{"compound": "SnGe5Se12", "space_group": "C2", "system": "-1% uniaxial strain along [100]", "method": "HSE", "calculated lowest direct bandgap [eV]": 2.579}
{"compound": "C₇H₈O₂Te", "space_group": "P1̄, no. 2", "method": "DD-r2SCANH+SOC", "calculated lowest direct bandgap [eV]": 4.397}
{"compound": "Cs₂ScI₅", "space_group": "P4/mmm, no. 123", "method": "DSH", "calculated lowest direct bandgap [eV]": 4.721}
{"compound": "MgCdS₂", "space_group": "P4/mmm, no. 123", "method": "r2SCAN0", "calculated lowest direct bandgap [eV]": 3.599}
{"compound": "Sc₂GeBr₂", "space_group": "R3̄m, no. 166", "method": "HSE06+D3(BJ)", "calculated lowest direct bandgap [eV]": 1.077}
{"compound": "oxammite (C₂H₁₀N₂O₅)", "method": "HSE06+D3(BJ)", "calculated lowest direct bandgap [eV]": 5.091}
{"compound": "PdGa₂F₈", "space_group": "C2/m, no. 12", "method": "HSE", "calculated lowest direct bandgap [eV]": 2.855}
{"compound": "Al2TeSe", "space_group": "P-3m1", "method": "HSE06+D3(BJ)", "calculated lowest direct bandgap [eV]": 2.194}
{"compound": "LiAlSiGeO₆", "space_group": "P2, no. 3", "system": "-0.5% equibiaxial strain in (010)", "method": "GW (G0W0@HSE06)", "calculated lowest direct bandgap [eV]": 8.181}
{"compound": "Ag₄SiGeSe₂Te₄", "space_group": "Cm, no. 8", "method": "HSE", "calculated lowest direct bandgap [eV]": 0.938}
{"compound": "B2Al3N4P", "space_group": "I-4m2", "method": "DFT-LDA", "calculated lowest direct bandgap [eV]": 1.148}
{"compound": "HgZn₃SSe₃", "space_group": "Cm, no. 8", "method": "r²SCAN", "calculated lowest direct bandgap [eV]": 1.022}
{"compound": "Hg₂Zn₅S₅Se₂", "space_group": "R3m, no. 160", "system": "+0.8% equibiaxial strain in (0001)", "method": "HSE", "calculated lowest direct bandgap [eV]": 1.720, "strain energy per atom [meV per atom]": 0.960, "average in-plane stress (tensile positive) [GPa]": 0.957}
{"compound": "Bi3SbSeTe5", "space_group": "R3m", "system": "at 2 GPa", "method": "TPSSh", "calculated lowest direct bandgap [eV]": 0.584}
{"compound": "CsRbK₂Ca₄Bi₄", "space_group": "I4mm, no. 107", "method": "HSE", "calculated lowest direct bandgap [eV]": 1.533}
{"compound": "LuSF", "space_group": "P4/nmm, no. 129", "method": "HSE", "calculated lowest direct bandgap [eV]": 2.338, "Hill shear modulus [GPa]": 61.18, "isotropic Young's modulus in the Voigt–Reuss–Hill (VRH) scheme [GPa]": 156.3, "elastic modulus C11 [GPa]": 193.5, "elastic modulus C12 [GPa]": 83.69, "elastic modulus C13 [GPa]": 77.45}
{"compound": "MgPSe₃", "space_group": "R3̄, no. 148", "method": "TM", "calculated lowest direct bandgap [eV]": 2.249}
{"compound": "Al2PSb", "space_group": "P3m1", "method": "HSE", "calculated lowest direct bandgap [eV]": 0.941}
{"compound": "Li₂MgCdN₂", "space_group": "R3m, no. 160", "method": "HSE", "calculated lowest direct bandgap [eV]": 1.484, "harmonic mean of the directional hole effective masses [mₑ]": 0.564}
{"compound": "ScAl2Ga2N5", "space_group": "I-4m2", "method": "LAK", "calculated lowest direct bandgap [eV]": 3.253}
{"compound": "Cs₂Li₂HfS₄", "space_group": "C222, no. 21", "method": "evGW@r2SCAN", "calculated lowest direct bandgap [eV]": 6.118}
{"compound": "C₂₂H₁₄N₂", "space_group": "P2₁/c, no. 14", "system": "at a pressure of 1 GPa", "method": "HSE06+D3", "calculated lowest direct bandgap [eV]": 2.844}
{"compound": "Ti₃PtS₈", "space_group": "R3̄m, no. 166", "system": "at a pressure of 4.5 GPa", "method": "r2SCAN+D3(BJ)", "remark": "doubtful: the gap is so narrow that the bands may be crossed or inverted", "calculated lowest direct bandgap [eV]": 0.097}
{"compound": "Ba2BiTaO6", "space_group": "C2/m", "system": "+1.5% uniaxial strain along [001]", "method": "GW (G0W0@HSE06)", "calculated lowest direct bandgap [eV]": 3.758, "median optical transition energy [eV]": 8.257, "lab value": "Ba2BiTaO6 (R-3): band gap 3.2 eV (film, 40 nm, optical absorption)"}